At the PET-MAD-S 1.6 (machine-learned potential) level, cubic magnesium monosulfide (F-43m) shows a cell volume per atom of 22.7 Å³/atom. Experiment gives MgS (Fm-3m) a volume of 17.61 Å³/atom (diffraction).

According to PET-MAD-S 1.6 (machine-learned potential), tetragonal SnGe₂Te₃ (I4/mmm) has a cell volume per atom of 28.7 Å³/atom.

According to PW91, cubic PbGe (F-43m) has a cell volume per atom of 33.8 Å³/atom.

According to PET-OMat-S (machine-learned potential), CrB-type yttrium monosilicide has a cell volume per atom of 21.7 Å³/atom.

According to LDA, BaHF (F-43m) has a cell volume per atom of 18.9 Å³/atom.

At the rev-vdW-DF2 level, monoclinic Cd₄S₂SeTe (Pm) (remark: doubtful: it relaxed to a cell whose proportions differ from the given one's by over 8%) shows a cell volume per atom of 24.3 Å³/atom.

According to SevenNet-0+D3(BJ) (machine-learned potential), Lu2AsPO8 (I-4m2) (+0.8% biaxial strain in the (100) plane) has a cell volume per atom of 12.1 Å³/atom.

According to PET-OMat-S (machine-learned potential), β-LiAg (Pm-3m) has a cell volume per atom of 16.1 Å³/atom. Experiment gives it a volume of 15.90 Å³/atom (diffraction).

According to PBEsol+D3(BJ), trigonal SrMg₂CO (P3m1) has a cell volume per atom of 14.9 Å³/atom.

According to PBE, α-elemental iron (at a pressure of 6 GPa) has a cell volume per atom of 11.1 Å³/atom. Experiment gives Fe (Im-3m) at ambient pressure a volume of 11.78 Å³/atom (diffraction).

At the MACE-MPA-0 (machine-learned potential) level, orthorhombic FeCoB (Fmmm) shows a cell volume per atom of 8.9 Å³/atom.

At the PBE level, KNi3Sn3 (Pmmn) shows a cell volume per atom of 19.7 Å³/atom.

At the LDA level, rock-salt YN (Fm-3m) shows a cell volume per atom of 13.9 Å³/atom. In experiments on it, the volume is 14.50 Å³/atom (diffraction).

According to CHGNet 0.3.0 (machine-learned potential), tetragonal YSc₂N₃ (I4/mmm) (-1.5% equibiaxial strain in (110)) has a cell volume per atom of 12.6 Å³/atom.

According to r2SCAN, trigonal In₂Ga₃AlN₆ (P3m1) has a cell volume per atom of 12.6 Å³/atom.

At the PET-MAD-S 1.6 (machine-learned potential) level, InAlN2 (P3m1) shows a cell volume per atom of 12.9 Å³/atom.

According to PET-OMat-S (machine-learned potential), Mg2SnGeO6 (Cm) (-1.5% biaxial strain in the (100) plane) has a cell volume per atom of 12.1 Å³/atom.

At the PBEsol level, monoclinic SnSi₂ (Cm) ([100] axis strained uniaxially by +1.2%) shows a cell volume per atom of 24.5 Å³/atom.

According to PBEsol, ScAl3N4 (P3m1) has a cell volume per atom of 11.4 Å³/atom.

According to PBE, MnP-type chromium(III) phosphide (-3% equibiaxial strain in (100)) has a cell volume per atom of 11.7 Å³/atom. Experimentally, unstrained CrP (Pnma) has a volume of 12.47 Å³/atom (diffraction).

According to PET-OMat-S (machine-learned potential), orthorhombic Mn₂FeCo (Immm) (+0.8% equibiaxial strain in (001)) has a cell volume per atom of 11.3 Å³/atom.

According to PBEsol, trigonal Ga₆N₅P (P3m1) has a cell volume per atom of 12.6 Å³/atom.

According to Stillinger-Weber (force field), rhombohedral ordered CdS₀.₅Se₀.₅ (R3m) (R3m configuration, 50% heteroatomic pairs) has a cell volume per atom of 26.2 Å³/atom.

At the PET-OMat-S (machine-learned potential) level, NbSiAs (P4/nmm) shows a cell volume per atom of 16.4 Å³/atom. In the lab, it shows a volume of 16.04 Å³/atom (diffraction).

At the rigid-ion Morse (force field) level, rhombohedral Mg₂TiGeO₆ (R3) (at a pressure of 5 GPa) shows a cell volume per atom of 10.0 Å³/atom.

At the PBE level, rhombohedral GaInO₃ (R3c) (+1.5% equibiaxial strain in (0001)) shows a cell volume per atom of 11.7 Å³/atom. In the lab, unstrained GaInO3 (P63/mmc) shows a volume of 11.42 Å³/atom (diffraction).

At the PBE level, Nb4C2PS (P-6m2) (-1.2% biaxial strain in the (0001) plane) shows a cell volume per atom of 13.6 Å³/atom.

According to EAM (force field), hcp Al (P63/mmc) has a cell volume per atom of 17.1 Å³/atom. When Al (Fm-3m) is measured, the volume is 16.60 Å³/atom (diffraction).

According to vdW-DF-C09, monoclinic In₃GaN₃Sb (Pm) has a cell volume per atom of 19.2 Å³/atom.

According to LDA, GeBi2SeTe3 (Imm2) has a cell volume per atom of 30.7 Å³/atom.

According to PBEsol, hexagonal Zn₂Al₂O₅ (P6₃/mmc) (at a pressure of 12 GPa) has a cell volume per atom of 9.7 Å³/atom.

According to rigid-ion Morse (force field), TiSiO4 (Pnc2) (-1% biaxial strain in the (001) plane) (remark: doubtful: it relaxed to a cell whose proportions differ from the given one's by over 8%) has a cell volume per atom of 9.7 Å³/atom.